DFT results

We ran DFT-PBE on Al$_{2}$Te$_{3}$ [R3, no. 146] (applied [1$\bar{1}$00]–[0001] shear of +3%) and found that its conduction-band effective mass is 0.16 m0.

When Cu$_{2}$PbO$_{2}$ [C2/c, no. 15] ((010) plane strained biaxially by -1.5%) is calculated with SCAN (remark: doubtful), the harmonic average of the effective mass of holes over crystal directions is 1.315 m0.

We ran PET-OMat-S (machine-learned potential) on Mg$_{3}$Pt$_{3}$As$_{4}$ [P$\bar{4}$3m, no. 215] and found that its elastic tensor component C$_{44}$ is 12.05 GPa.

We ran GFN1-xTB (tight binding) on SnSi$_{3}$CGe$_{3}$ [Pm, no. 6] ((001) plane strained biaxially by +3%) and found that its mean atomic volume is 21 Å^3/atom.

We ran HSE06@PBE on SnGeO$_{2}$ [P4/nmm, no. 129] ((001) plane strained biaxially by +1.5%) and found that its computed bandgap is 1.5 eV.

We ran DFT-PBEsol on In$_{2}$GaAlO$_{6}$ [R3, no. 146] (ε_[0001] = +1%, uniaxial) and found that its conduction-band effective mass is 0.23 m0.

We ran DFT-PBEsol on Ti$_{2}$NF$_{2}$Cl [Pmmm, no. 47] (ε_[010] = -3%, uniaxial) and found that its lattice parameter along the a axis is 3.037 angstrom, its b is 3.778 angstrom, its lattice parameter c is 6.741 angstrom, its volumetric mass density is 3.934 g/cm³, its average distance from each atom to its closest neighbor is 2.036 angstrom and its shortest F–X distance (X in the first shell) is 1.911 angstrom.

We ran DFT-PBEsol on Na$_{5}$InGe$_{2}$ [P2$_{1}$/m, no. 11] (ε_[100] = +0.8%, uniaxial) and found that its strain-induced change in total energy is 0.092 meV/atom and its uniaxial stress (+ tensile, − compressive) is 0.183 GPa.

When Sn$_{3}$Ge$_{5}$ [Cm, no. 8] (applied [010]–[100] shear of +4.5%) is calculated with DFT-r2SCAN, the average distance from each atom to its closest neighbor is 2.557 angstrom, the shortest Sn–X distance (X in the first shell) is 2.597 angstrom and the first-shell Sn bond distance (max.) is 2.737 angstrom.

When PbZnS2 [P-6m2] is calculated with r2SCAN+rVV10, the mean atomic volume is 28 Å^3/atom.

We ran revPBE on MnCoPtPd [Pmmm, no. 47] and found that its density of states within about 0.2 eV of the Fermi energy is 1.092 states/eV per atom, its average electron speed at the Fermi level is 2.808 10⁵ m/s, its degree of spin polarisation around E$_{F}$ is -23.02 % and its largest on-site spin moment is 3.403 Bohr magnetons.

We ran HSE06@PBE on B-Ta2O5 [C2/c] (+4.5% shear strain between [001] and [010]) and found that its computed lowest direct bandgap is 5.208 eV. As measured, unstrained Ta2O5 (Amm2) has a band gap of 4.0 eV (powder, diffuse reflectance).

We ran PBE+D3(BJ) on In3B5N8 [P3m1] and found that its mean atomic volume is 11 Å^3/atom.

We ran DFT-r2SCAN on AgSbS2 [R3m] and found that its frequency of the lowest Γ-point optical mode (negative values denote imaginary frequencies) is 15.07 cm^-1.

We ran PET-OMAD-S (machine-learned potential) on cubic BAs and found that its mean atomic volume is 14 Å^3/atom. Experiment gives it a volume of 13.63 Å³/atom (diffraction).

We ran DFT-PBE on cubic perovskite CsHgF$_{3}$ and found that its frequency of the lowest Γ-point optical mode (negative values denote imaginary frequencies) is 56.17 cm^-1, its average ε$_{∞}$ is 3.219, its orientationally averaged refractive index in the long-wavelength limit is 1.794 and its optical birefringence (extraordinary minus ordinary) is 0.000.